Computed values

With DFT-PBEsol, we obtain for the (110) face of Cu3Sn2Si3P6 (space group I-43m, cubic) (remark: may be polar) a surface energy σ of 0.9 J/m^2.

Calculations on Y2InB2 (space group P-6m2, hexagonal) with DFT-r2SCAN (remark: the magnetic order is undecided) yield a max. atomic moment of 0.07 μB, a magnetic polarization J of 0.06 T, an absolute DOS spin polarization at EF of 5 % and an energy gain of the FM state over the most stable alternative spin configuration of 3 meV per magnetic atom.

With Boltzmann equation in r2SCAN, we obtain for MnGeO4 (space group Pmn21, orthorhombic) (temperature: 300, grain: 20) an average phonon linewidth-to-frequency ratio at 300 K from the Boltzmann transport equation with r2SCAN of 0.78 % and a proportion of κL due to wave-like phonon tunnelling at 300 K (Boltzmann equation, r2SCAN) of 1.13 %.

Calculations on Sr2GaNbO6 (space group Fm-3m, cubic) with PBE0 yield a calculated lowest direct bandgap of 5.72 eV, a calculated band gap with SOC of 5.68 eV, a mass per unit volume of 5.89 g/cm3 and an E_compound − E_competing phases of -7 meV atom⁻¹. Experiment gives Sr2GaNbO6 (I4/m) a band gap of 3.8 eV (powder, diffuse reflectance).